Compound, Symmetry, experiment, Functional, Remark, Result
rhombohedral Hf₂Ge₃SiN₈, No. 166, -, SevenNet-l3i5 (machine-learned potential), -, elastic stiffness constant C44 55.74 GPa; highest Gamma-point phonon wavenumber of the calculated cell 834.5 cm⁻¹; Poisson's ratio from the Hill-averaged bulk and shear moduli 0.361; polycrystalline longitudinal elastic wave velocity vl 6.408 km/s; polycrystalline shear wave velocity 2.985 km/s; elastic Debye temperature θD 447.9 K
tetragonal ordered AlAs₀.₈Sb₀.₂, No. 119, -, MACE-MPA-0 (machine-learned potential), -, "elastic stiffness constant C44 44.41 GPa; Poisson's ratio from the Hill-averaged bulk and shear moduli 0.314; theoretical Vickers hardness (Hv, empirical model) 4.770 GPa; polycrystalline longitudinal elastic wave velocity vl 5.551 km/s; polycrystalline shear wave velocity 2.892 km/s; elastic Debye temperature θD 331.9 K"
rhombohedral Ag₂Au₃Bi intermetallic, No. 155, -, PET-OMat-S (machine-learned potential), -, "elastic stiffness constant C44 31.30 GPa; highest Gamma-point phonon wavenumber of the calculated cell 132.6 cm⁻¹; energy of mixing ΔE_mix (reference states: Au₅Bi and Ag₅Bi, both in space group R32) -25.21 meV atom⁻¹"
tetragonal Fe₂CoPd intermetallic, No. 123, -, SevenNet-0 (machine-learned potential), -, elastic stiffness constant C44 78.24 GPa
defect chalcopyrite Al₂ZnSe₄, -, -, PET-OMat-S+D3(BJ) (machine-learned potential), -, elastic stiffness constant C44 40.62 GPa; Poisson's ratio from the Hill-averaged bulk and shear moduli 0.236; polycrystalline longitudinal elastic wave velocity vl 4.322 km/s; polycrystalline shear wave velocity 2.539 km/s; elastic Debye temperature θD 292.3 K
alpha-Al₂O₃, -, "C44 = 147 GPa (trigonal, single crystal, 298 K, adiabatic), Poisson's ratio = 0.26 (FP alumina fibre), longitudinal speed of sound = 10.86 km/s (sapphire), transverse speed of sound = 6.4 km/s (corundum), Debye temperature = 1000 K (sapphire, approximate value)", SevenNet-l3i5 (machine-learned potential), -, elastic stiffness constant C44 127.8 GPa; Poisson's ratio from the Hill-averaged bulk and shear moduli 0.243; polycrystalline longitudinal elastic wave velocity vl 10.39 km/s; polycrystalline shear wave velocity 6.050 km/s; elastic Debye temperature θD 969.6 K
hexagonal InN, -, "Debye temperature = 660 K (298 K); InN (P63mc): C44 = 55 GPa (film, grazing-incidence inelastic x-ray scattering)", r²SCAN, -, elastic stiffness constant C44 50.38 GPa; Poisson's ratio from the Hill-averaged bulk and shear moduli 0.322; polycrystalline longitudinal elastic wave velocity vl 5.598 km/s; polycrystalline shear wave velocity 2.872 km/s; elastic Debye temperature θD 383.3 K
trigonal ordered In₀.₅Al₀.₅N, No. 156, -, PET-OMat-S (machine-learned potential), -, elastic stiffness constant C44 69.17 GPa
tetragonal AgCu₂AuSn₂ intermetallic, No. 107, -, PET-MAD-S 1.6 (machine-learned potential), -, elastic stiffness constant C44 24.23 GPa
rhombohedral NbTa₃Li₂Na₂O₁₂, No. 146, -, MACE-MPA-0 (machine-learned potential), -, elastic stiffness constant C44 55.93 GPa; highest Gamma-point phonon wavenumber of the calculated cell 910.3 cm⁻¹; Poisson's ratio from the Hill-averaged bulk and shear moduli 0.233; polycrystalline longitudinal elastic wave velocity vl 5.382 km/s; polycrystalline shear wave velocity 3.175 km/s; elastic Debye temperature θD 460.4 K
tetragonal ordered InAs₀.₄Sb₀.₆, No. 119, -, PET-OMAD-S (machine-learned potential), -, "elastic stiffness constant C44 29.20 GPa; Poisson's ratio from the Hill-averaged bulk and shear moduli 0.296; theoretical Vickers hardness (Hv, empirical model) 3.271 GPa; polycrystalline longitudinal elastic wave velocity vl 3.635 km/s; polycrystalline shear wave velocity 1.957 km/s; elastic Debye temperature θD 204.9 K"
rhombohedral Hf₃S₅Se, No. 146, -, PET-OMat-S+D3(BJ) (machine-learned potential), -, elastic stiffness constant C44 10.84 GPa; Poisson's ratio from the Hill-averaged bulk and shear moduli 0.223
tetragonal Mo₂Ti₂CN, No. 119, -, PET-OMat-S (machine-learned potential), -, elastic stiffness constant C44 62.35 GPa; Poisson's ratio from the Hill-averaged bulk and shear moduli 0.315; polycrystalline longitudinal elastic wave velocity vl 6.646 km/s; polycrystalline shear wave velocity 3.454 km/s; elastic Debye temperature θD 492.4 K
trigonal ordered In₀.₅Ga₀.₅Sb, No. 156, -, PET-OMAD-S (machine-learned potential), -, elastic stiffness constant C44 18.91 GPa; Poisson's ratio from the Hill-averaged bulk and shear moduli 0.290; polycrystalline longitudinal elastic wave velocity vl 3.577 km/s; polycrystalline shear wave velocity 1.945 km/s; elastic Debye temperature θD 204.5 K
hexagonal titanium niobium silicide Ti₇Nb₃Si₆, No. 189, -, SevenNet-0 (machine-learned potential), -, elastic stiffness constant C44 40.25 GPa; Poisson's ratio from the Hill-averaged bulk and shear moduli 0.337
hexagonal scandium vanadium telluride Sc₆VTe₂, No. 189, -, PET-MAD-S 1.6 (machine-learned potential), -, elastic stiffness constant C44 50.94 GPa; highest Gamma-point phonon wavenumber of the calculated cell 289.3 cm⁻¹; Poisson's ratio from the Hill-averaged bulk and shear moduli 0.262; polycrystalline longitudinal elastic wave velocity vl 4.695 km/s; polycrystalline shear wave velocity 2.665 km/s; elastic Debye temperature θD 311.9 K
tetragonal MnFeNi₂ intermetallic, No. 119, -, PET-OMat-S (machine-learned potential), -, elastic stiffness constant C44 133.4 GPa
tetragonal Ti₄CN₃, No. 123, -, PET-OMat-S (machine-learned potential), -, elastic stiffness constant C44 162.7 GPa; Poisson's ratio from the Hill-averaged bulk and shear moduli 0.230; polycrystalline longitudinal elastic wave velocity vl 9.741 km/s; polycrystalline shear wave velocity 5.768 km/s; elastic Debye temperature θD 890.2 K
rhombohedral ZrLa₄Si₂O₁₂, No. 148, -, MACE-MPA-0 (machine-learned potential), -, elastic stiffness constant C44 47.14 GPa; highest Gamma-point phonon wavenumber of the calculated cell 751.1 cm⁻¹; Poisson's ratio from the Hill-averaged bulk and shear moduli 0.329; polycrystalline longitudinal elastic wave velocity vl 6.220 km/s; polycrystalline shear wave velocity 3.142 km/s; elastic Debye temperature θD 457.9 K
Al8As3PSb4, R3m, -, MACE-MPA-0 (machine-learned potential), -, "elastic stiffness constant C44 25.38 GPa; highest Gamma-point phonon wavenumber of the calculated cell 373.3 cm⁻¹; energy of mixing ΔE_mix (reference states: Al₂AsSb and Al₂PSb, both in space group R3m) 0.221 meV atom⁻¹"
tetragonal strontium tin bismuth phosphide Sr₂SnBiP₂, No. 99, -, r²SCAN, -, elastic stiffness constant C44 16.03 GPa
tetragonal SnMg₂SiN₄, No. 82, -, SevenNet-0 (machine-learned potential), -, elastic stiffness constant C44 111.6 GPa
ilmenite-type TaLiO₃, No. 148, "TaLiO3 (R3c): longitudinal speed of sound = 6.19 km/s (acoustic velocity for backward Brillouin scattering), Debye temperature = 452 K (single crystal, diffraction); TaLiO3 (trigonal, R3c): Poisson's ratio = 0.207 (298 K, Hill average of single-crystal elastic constants), transverse speed of sound = 3.514 km/s (298 K, Hill average of measured adiabatic single-crystal elastic constants)", GGA-PBEsol, -, elastic stiffness constant C44 18.50 GPa; Poisson's ratio from the Hill-averaged bulk and shear moduli 0.315; polycrystalline longitudinal elastic wave velocity vl 4.470 km/s; polycrystalline shear wave velocity 2.322 km/s; elastic Debye temperature θD 346.5 K
trigonal GaInNAs, No. 156, -, PET-MAD-S 1.6 (machine-learned potential), -, "elastic stiffness constant C44 34.15 GPa; Poisson's ratio from the Hill-averaged bulk and shear moduli 0.286; theoretical Vickers hardness (Hv, empirical model) 6.798 GPa; polycrystalline longitudinal elastic wave velocity vl 5.009 km/s; polycrystalline shear wave velocity 2.741 km/s; elastic Debye temperature θD 341.3 K"
trigonal Hg₄Zn₄S₄Te₃Se, No. 156, -, MACE-MPA-0 (machine-learned potential), -, "elastic stiffness constant C44 13.66 GPa; highest Gamma-point phonon wavenumber of the calculated cell 256.0 cm⁻¹; energy of mixing ΔE_mix (reference states: ZnHgSSe and ZnHgSTe, both in space group P3m1) 2.942 meV atom⁻¹"
Hg2ZnS2Se, P3m1, -, Stillinger-Weber (force field), -, elastic stiffness constant C44 23.88 GPa; Poisson's ratio from the Hill-averaged bulk and shear moduli 0.336; polycrystalline longitudinal elastic wave velocity vl 3.862 km/s; polycrystalline shear wave velocity 1.921 km/s; elastic Debye temperature θD 221.8 K
tetragonal LuB₂C₂, No. 127, -, PET-MAD-S 1.6 (machine-learned potential), -, elastic stiffness constant C44 67.68 GPa; Poisson's ratio from the Hill-averaged bulk and shear moduli 0.249; polycrystalline longitudinal elastic wave velocity vl 6.329 km/s; polycrystalline shear wave velocity 3.660 km/s; elastic Debye temperature θD 566.0 K
rhombohedral cadmium indium aluminum oxide CdInAlO₄, No. 160, -, SevenNet-l3i5 (machine-learned potential), -, elastic stiffness constant C44 26.84 GPa; Poisson's ratio from the Hill-averaged bulk and shear moduli 0.380; polycrystalline longitudinal elastic wave velocity vl 5.853 km/s; polycrystalline shear wave velocity 2.577 km/s; elastic Debye temperature θD 371.0 K
tetragonal titanium platinum nickel germanide Ti₃Pt₂NiGe₃, No. 119, -, MACE-MPA-0 (machine-learned potential), -, elastic stiffness constant C44 68.20 GPa; Poisson's ratio from the Hill-averaged bulk and shear moduli 0.341; polycrystalline longitudinal elastic wave velocity vl 5.053 km/s; polycrystalline shear wave velocity 2.480 km/s; elastic Debye temperature θD 321.5 K
cubic magnesium cadmium indium oxide MgCdIn₄O₈, No. 216, -, revPBE+D3(BJ), -, elastic stiffness constant C44 57.82 GPa
hexagonal beryllium lanthanum yttrium arsenide Be₃LaYAs₄, No. 187, -, MACE-MPA-0 (machine-learned potential), -, elastic stiffness constant C44 24.04 GPa; highest Gamma-point phonon wavenumber of the calculated cell 693.6 cm⁻¹
BaCu2B2O6, I4/mcm, -, MACE-MPA-0 (machine-learned potential), not the ground state, elastic stiffness constant C44 4.82 GPa; highest Gamma-point phonon wavenumber of the calculated cell 1248 cm⁻¹; Poisson's ratio from the Hill-averaged bulk and shear moduli 0.324